germania (I4_1/amd) | PET-OMat-S (machine-learned potential) | mean atomic volume: 10.8 Å³ per atom; vs experiment: GeO2 (P42/mnm): volume = 9.26 Å³/atom (diffraction)
K2BrI (P4/mmm) | DFT (PBEsol) | mean atomic volume: 39.5 Å³ per atom
Nb2Mo2Se5S (Pm), +2.4% biaxial strain in the (001) plane | GFN1-xTB (tight binding) | mean atomic volume: 19.4 Å³ per atom
InGaScAlSe6 (R3) | WC | mean atomic volume: 23.0 Å³ per atom
HfMoS4 (Pm), -1% biaxial strain in the (001) plane | PBE+D3(BJ) | mean atomic volume: 18.5 Å³ per atom
MoReSe4 (P-6m2), at 6 GPa | PBE+D3(BJ) | mean atomic volume: 17.8 Å³ per atom
CaAl2Si2 (P-3m1), +3% biaxial strain in the (0001) plane | DFT (PBE) | mean atomic volume: 22.1 Å³ per atom; vs experiment: unstrained CaAl2Si2 (P-3m1): volume = 21.11 Å³/atom (diffraction)
zinc-blende AlP (F-43m) | DFT (PBE) | mean atomic volume: 20.9 Å³ per atom
CaZnZr2O6 (P4/mmm) | MACE-MPA-0 (machine-learned potential) | mean atomic volume: 14.3 Å³ per atom
NbW2Ta (P2/m), -0.8% biaxial strain in the (001) plane | DFT (PBE) | mean atomic volume: 16.9 Å³ per atom
hafnium titanate (P-4m2) | MACE-MPA-0 (machine-learned potential) | mean atomic volume: 10.7 Å³ per atom
TaNbO4 (P2_1/c), +3.6% biaxial strain in the (100) plane | DFT (PBEsol) | mean atomic volume: 12.1 Å³ per atom
cesium lithium molybdate (F-43m) | DFT (PBEsol) | mean atomic volume: 21.2 Å³ per atom
HfZr2VS8 (P3m1) | DFT-LDA | mean atomic volume: 19.6 Å³ per atom
Y2PF3 (Cmmm) | DFT (r2SCAN) | mean atomic volume: 23.9 Å³ per atom
AgAlSSe (Cc) | DFT (PBE) | mean atomic volume: 23.4 Å³ per atom